UAs2 (P4/nmm): theory against experiment

Lattice constant c
- calculated, RPBE: 8.156 Å
- calculated, r2SCAN+rVV10: 8.202 Å
- calculated, vdW-DF2: 8.628 Å
- calculated, DFT-PBEsol: 7.911 Å
- calculated, MS2: 7.97 Å
- calculated, DFT-r2SCAN: 8.254 Å
- calculated, HSEsol: 8.222 Å
- calculated, DFT-PBE: 8.075 Å
- calculated, revPBE+D3: 7.868 Å
- calculated, PBE+D3: 7.936 Å
- calculated, SCAN: 8.054 Å
- calculated, DFT (LDA): 7.846 Å
- calculated, BEEF-vdW: 8.232 Å
- calculated, rev-vdW-DF2: 8.038 Å
- lab: 8.12 Å (X-ray diffraction)
- lab: 8.132 Å (Cu2Sb type)
- lab: 8.116 Å (Cu2Sb type (C38), X-ray powder diffraction)

Formation energy
- calculated, rVV10: -0.707 eV/atom
- calculated, r2SCANh: -1.052 eV/atom
- calculated, r2SCAN+D3: -0.884 eV/atom
- calculated, B3LYP: -1.063 eV/atom
- calculated, DFT-PBEsol: -0.62 eV/atom
- calculated, BEEF-vdW: -0.69 eV/atom
- calculated, PBE0: -1.11 eV/atom
- calculated, DFT-r2SCAN: -0.888 eV/atom
- calculated, DFT (LDA): -0.59 eV/atom
- calculated, DFT-PBE: -0.662 eV/atom
- calculated, RPBE: -0.617 eV/atom
- calculated, revPBE: -0.626 eV/atom
- calculated, DFT-HSE06: -1.074 eV/atom
- calculated, HSEsol: -1.018 eV/atom
- lab: -251 kJ/mol, or -0.8671 eV/atom (formation enthalpy, 298 K)

Lattice constant a
- calculated, DFT-r2SCAN: 3.982 Å
- calculated, AM05: 3.903 Å
- calculated, vdW-DF-cx: 3.926 Å
- calculated, DFT-PBE: 3.965 Å
- calculated, optB86b-vdW: 3.946 Å
- calculated, rVV10: 4.033 Å
- calculated, HSEsol: 3.947 Å
- calculated, DFT (LDA): 3.887 Å
- calculated, BEEF-vdW: 4.014 Å
- calculated, rev-vdW-DF2: 3.952 Å
- calculated, BLYP: 4.072 Å
- calculated, MS2: 3.929 Å
- calculated, DFT-PBEsol: 3.909 Å
- calculated, optB88-vdW: 3.979 Å
- lab: 3.962 Å (Cu2Sb type)
- lab: 3.954 Å (Cu2Sb type (C38), X-ray powder diffraction)
- lab: 3.95 Å (Fe2As type, x-ray diffraction)
- lab: 3.96 Å (tetragonal anti-Cu2Sb type, powder, energy-dispersive X-ray diffraction)

Bulk modulus
- calculated, DFT-r2SCAN: 86 GPa
- calculated, r2SCAN+rVV10: 92 GPa
- calculated, DFT-PBEsol: 114.2 GPa
- calculated, MACE-MPA-0 (machine-learned potential): 98.19 GPa
- lab: 101 GPa

Volume
- calculated, DFT-PBEsol: 20.17 Å³/atom
- calculated, AM05: 20.02 Å³/atom
- calculated, r2SCANh: 22.33 Å³/atom
- calculated, revPBE: 21.54 Å³/atom
- calculated, PBE+D3: 20.32 Å³/atom
- calculated, DFT-HSE06: 22.01 Å³/atom
- calculated, PET-OMat (a learned potential that was trained on PBE), at its own relaxed structure and not DFT's: 21.18 Å³/atom
- calculated, revPBE+D3: 19.9 Å³/atom
- calculated, DFT-r2SCAN: 21.91 Å³/atom
- calculated, DFT-PBE: 21.19 Å³/atom
- calculated, MACE-MPA-0 (machine-learned potential): 21.19 Å³/atom
- calculated, optB88-vdW: 21.44 Å³/atom
- calculated, PBE0: 22.04 Å³/atom
- calculated, DFT (LDA): 19.76 Å³/atom
- lab: 21.15 Å³/atom (diffraction)

Band gap
- calculated, DFT-PBEsol: 0.00 eV
- calculated, TASK: 0.00 eV
- calculated, PBEsol+SOC: 0.00 eV
- calculated, HISS: 0.00 eV
- calculated, DFT-HSE06: 0.00 eV
- calculated, DFT-r2SCAN: 0.00 eV
- calculated, DFT-PBE: 0.00 eV
- calculated, BEEF-vdW: 0.00 eV
- calculated, DFT (LDA): 0.00 eV
- calculated, rVV10: 0.00 eV
- calculated, r2SCAN+rVV10: 0.00 eV
- lab: 0 eV (a metal, no gap)